Computed values

DFT (r2SCAN) run on BaGa3Sn in I4mm finished: lowest optical phonon at the zone centre (negative if imaginary) = 61.22 cm⁻¹
MS2 run on ScRhAu2 in P4/mmm, +1.5% uniaxial strain along [110] finished: volume = 16.3 Å³/atom
hybrid DFT (HSE06) run on cubic BaF2 in Fm-3m finished: calculated smallest direct gap = 8.890 eV [expt.: smallest direct gap 11.0 eV (far-UV reflectance)]
DFT (r2SCAN) run on Sr3CaSe8 in P2, +2.4% uniaxial strain along [001] finished: volume = 28.6 Å³/atom
DFT (r2SCAN) run on VCrNi8 in P4/m, (001) plane strained biaxially by -1.2% finished: strain normal to the (001) plane = 1.511 %
hybrid DFT (HSE06) run on CsRbTe2 in Pmc21, -2% biaxial strain in the (001) plane finished: volume = 43.2 Å³/atom
DSH+SOC run on Al4SiGe3P4 in Cm finished: calculated band gap = 1.32 eV
SOGGA run on Na2ScO6Cl in R-3 finished: electron effective mass = 0.90 m_e
DFT (r2SCAN) run on AcInS2 in P21/m finished: mean distance from the S site to its first shell of neighbours = 3.011 Å
DFT (r2SCAN) run on BeCd2ZnTe4 in R3m (remark: without LO-TO splitting) finished: highest zone-center phonon = 460 cm-1
hybrid DFT (HSE06) run on Co3NiCu8 in P-3m1 (remark: doubtful: the result may have an error that comes from the set-up or the analysis) finished: lowest optical phonon at the zone centre (negative if imaginary) = -305.3 cm⁻¹
r2SCANh run on Cs2Na3LiAsP in Pm finished: volume = 31.2 Å³/atom
vdW-DF2 run on MgCuAl in Imma, at 15 GPa finished: density of states within about 0.2 eV of the Fermi level = 0.214 states/eV per atom
GFN1-xTB (tight binding) run on GeSiC2 in P-6m2, -1% axial strain in the [11-20] direction finished: energy relative to the unstrained cell = 1.741 meV/atom, uniaxial stress, positive in tension = -3.059 GPa
PET-OMAD-S (machine-learned potential) run on Sc3InAl2N6 in P-3m1 (remark: without LO-TO splitting) finished: highest zone-center phonon = 683 cm-1
HSEsol run on Sn3GeSi6 in R3m, +3.38% shear, axes [0001] and [11-20] finished: calculated band gap = 0.27 eV
hybrid DFT (HSE06) run on PbCd3S4 in Cm, (100) plane strained biaxially by +3% finished: calculated band gap = 1.63 eV
r2SCAN+SOC run on TaMoS3Te in P3m1, (0001) plane strained biaxially by +1% (remark: doubtful: a missing or small moment may come from starting with too little spin, or none) finished: density of states within about 0.2 eV of the Fermi level = 0.514 states/eV per atom, largest spin moment on one atom = 0.025 μB
PET-OMAD-S (machine-learned potential) run on Ta3Mo4 in R-3m finished: formation energy = -0.18 eV/atom
hybrid DFT (HSE06) run on Mn2Co3Al in Cmmm finished: magnetic moment = 2.08 μB/atom
DFT-PBEsol run on Mg2BiSbO6 in R-3 finished: bulk modulus = 128 GPa
AM05 run on BaNbAuAs2 in I-4m2 finished: volume = 23.2 Å³/atom
r2SCAN+rVV10 run on Na3NbS2Se2 in Fmm2 finished: volume = 23.9 Å³/atom
PET-OMAD-S (machine-learned potential) run on AgTaCl6 in R-3, external pressure of 1 GPa finished: volume = 23.1 Å³/atom
DFT-PBEsol run on YAgSe2 in P3m1 (remark: doubtful: two programs disagree under PBEsol) finished: birefringence (extraordinary less ordinary index) = -0.092
TASK run on Cu2InAlSe4 in I-4 finished: calculated band gap = 1.18 eV
PBEsol+DMFT run on TaNi2Si2 in Fmmm finished: largest lasting moment of a d shell in the paramagnet = 0.025 μB, largest instantaneous moment of a d shell = 0.944 μB, mass enhancement of the quasiparticles = 1.105
PET-OMat-S (machine-learned potential) run on VNb5N3 in Cm (remark: without LO-TO splitting) finished: highest zone-center phonon = 589 cm-1
optB86b-vdW run on CrB-type niobium monoboride in Cmcm, (010) plane strained biaxially by +4.5% finished: density of states within about 0.2 eV of the Fermi level = 0.241 states/eV per atom, mean Fermi velocity = 5.088 10⁵ m/s, energy relative to the unstrained cell = 80.78 meV/atom, mean in-plane stress, positive in tension = 23.26 GPa
MACE-MPA-0 (machine-learned potential) run on K3Li3P2 in R-3m finished: formation energy = -0.41 eV/atom
DFT-PBEsol run on CeFe2P2 in I4/mmm finished: volume = 14.2 Å³/atom
TASK run on AlBN2 in R3m, external pressure of 20 GPa finished: calculated smallest direct gap = 4.994 eV